Simulation summary

Ti₅Al₂CN₂ [R-3m]
functional: r²SCAN
volume: 13 Å³/atom

Sr₃Pd₄As₄ [Pmmm], V_Sr⁰, under strontium-rich conditions
functional: r²SCAN
formation energy: 4.1 eV

NiAs-type CrSb
functional: r²SCAN
density: 6.91 g/cm³
energy above competing phases: -86 meV/atom
cohesive energy: 3.16 eV/atom
states at Fermi level: 0.41 per eV per atom
experiment: density 7.11 g/cm³

Tl2S5 [P212121]
functional: r2SCAN+rVV10
volume: 26 Å³/atom
experiment: volume 25.97 Å³/atom (diffraction)

Zn₂Ta₂O₇ [Fd-3m]
functional: r²SCAN
density: 7.64 g/cm³
energy above competing phases: 199 meV/atom
cohesive energy: 5.91 eV/atom

Tl3SbO4 [P63]
functional: r2SCAN+rVV10
net magnetic moment: 0.0 μB/atom

CsCl-type FeSi
functional: r²SCAN
shear modulus: 139 GPa
Young's modulus: 355 GPa
experiment: FeSi (P213): shear modulus 116.5 GPa (ultrasonic interferometry with synchrotron X-rays), Young's modulus 310 GPa

Sc₉Al₃N₂ [P4/mmm]
functional: r²SCAN
shear modulus: 75 GPa
Young's modulus: 178 GPa

CuZn₂GaS₄ [I-42m]
functional: HSE
calculated least direct gap: 2.63 eV
calculated band gap with spin-orbit coupling: 2.63 eV

MgAl₂SiN₄(010) surface [Pmn2₁]
functional: r²SCAN
surface energy: 2.1 J/m2

Ti₈O₁₃(11-23) surface [R-3]
functional: r2SCAN+rVV10
adsorption energy of H2O by the try's functional: -1.19 eV

one-dimensional long-period superstructure PdCu3 [P4/mmm]
functional: r2SCAN-L
formation energy: -0.1 eV/atom

Hf₃₆CoSi₁₇C₁₈ [Amm2]
functional: r²SCAN
calculated band gap: 0.0 eV

HfTa₂C₃ [P-3m1]
functional: r²SCAN
shear modulus: 226 GPa
Young's modulus: 544 GPa

YAlC(011) surface [Cmcm]
functional: r2SCAN+D4
work function: 3.2 eV

AgBi₃Te₅(01-12) surface [P3m1]
functional: r2SCAN+rVV10
remark: may be polar
surface energy: 0.5 J/m2

Be₂PN₃(100) surface [Cmc2₁]
functional: r²SCAN
ionization energy: 6.5 eV

Ta2Fe7 [Fmmm]
functional: r²SCAN
shear modulus: 65 GPa
Young's modulus: 173 GPa

MgHgZn₂S₄ [I-42m]
functional: G0W0 from r2SCAN (with r2SCAN's spin-orbit coupling added)
calculated least direct gap by G0W0 with spin-orbit coupling: 3.04 eV
calculated excess of the least direct gap over the band gap by G0W0 with spin-orbit coupling: 0.00 eV

TiVP [Pnma]
functional: r²SCAN
formation energy: -1.2 eV/atom

HfGeS [P4/nmm]
functional: r²SCAN
surface energy of the lowest termination of the easiest face: 0.51 J/m²
work function of the lowest termination of the easiest face: 4.55 eV

ZrTa3N6 [P21/m], neutral N vacancy
functional: r²SCAN
change of the net moment by a vacancy: 0.00 μB

SrCa₃O₄(021) surface [Cmmm]
functional: the study of adsorption in HSE06 (starting from r2SCAN's structures)
adsorption energy of F by HSE06: 0.98 eV

SmTmO₃ [Pnma]
functional: the free ion's multiplets
free f ion's effective moment at 300 K: 1.6 μB

Zr6FeBi2 [P-62m], (11-21) surface, no spin
functional: DFT-LDA
surface energy: 1.6 J/m2

CuAu-ordered AgInS₂(001) surface
functional: r2SCAN+rVV10
remark: may be polar
surface energy: 1.2 J/m2

MnFeAs [P-62m]
functional: r²SCAN
remark: the magnetic order is undecided
largest atomic moment: 3.75 μB
magnetisation: 0.00 T
size of the spin polarisation at Fermi level: 0.00 %
lead of parallel spins over the best other order: -5 meV per magnetic atom
experiment: MnFeAs (P4/nmm): ordered moment 3.6 μB (for Mn, neutron diffraction)

MnFe₁₄Si [Cmmm], Nᵢ
functional: r²SCAN
binding energy of one added N atom: 0.40 eV
volume that one added N atom takes up: 7.6 Å³
change of the cell's net moment with one N atom added: -0.07 μB

C₂HN₇O₆ [P2₁/c]
functional: r2SCAN+rVV10
net magnetic moment: 0.0 μB/atom

Ca₈YIn₁₅O₃₂ [R-3m]
functional: r2SCANh
net magnetic moment: 0.0 μB/atom

Sc₇NbV₈O₃₂(010) surface [C2]
functional: r²SCAN
remark: may be polar
surface energy: 0.6 J/m2

LaIn3S6 [P21/m]
functional: HSE
volume: 22 Å³/atom